[PBEsol] Al7BSb4As4 [Pm]: DOS within ~0.4 eV of EF = 0.067 states/eV per atom, E_mix (ref. B2SbAs and Al2SbAs, both R3m) = 102.4 meV/atom
[PBE+D3(BJ)] Ga8Se5S3 [Cm]: formation enthalpy = -0.62 eV atom⁻¹
[PBE] HfZr2S6 [P-3m1], (10-10) surface, 8.1 Å slab (remark: doubtful: it includes the strain energy of another functional's geometry): specific surface energy = 0.06 J m⁻²
[PBEsol+D3] Zn2NCl [P3m1], 2D form, 2-layer-thick film: calculated energy band gap = 0.00 eV; vs experiment: bulk Zn2NCl (Pna21): band gap = 3.21 eV
[PBEsol] ordered Cd0.5Zn0.5O [P3m1], (11-20) surface, 16.8 Å slab: specific surface energy = 0.70 J m⁻²
[LAK] ordered AlAs0.5P0.5 [P21/m]: frequency of the highest optical mode at Γ in the computed cell = 434.6 cm^-1
[PBEsol] ordered Ta0.5Nb0.5C [P-6m2], neutral vacancy on the Ta sublattice (V_Ta), 36-atom supercell: DOS within ~0.4 eV of EF = 0.592 states/eV per atom
[HSE06@PBE] α-quartz GeO2 [P3221]: calculated energy band gap = 5.03 eV; vs experiment: band gap = 6.6 eV (hexagonal, quartz type)
[r2SCAN] Cu, (001)-oriented film, roughly 7 Å in thickness, outermost Cu sites occupied by Co: DOS within ~0.2 eV of EF = 0.872 states/eV per atom, spin polarisation in the vicinity of the Fermi level = -68.97 %, highest spin magnetic moment among all atomic sites = 1.978 μ_B
[HSEsol] Ga4GeS8 [C2/m], (110) surface, 3.5 Å film (remark: doubtful: the cells may differ in a second way, such as a distortion that only some of them made, so their differences needn't come from the stated change): electron affinity χ = 4.81 eV
[revPBE] BaAl2Si2 [Pnma], (010) surface, 4.3 Å film: calculated minimum direct band gap = 0.529 eV
[PBE+D3(BJ)] ordered Hf0.5Zr0.5SSe [Cm]: formation enthalpy = -1.51 eV atom⁻¹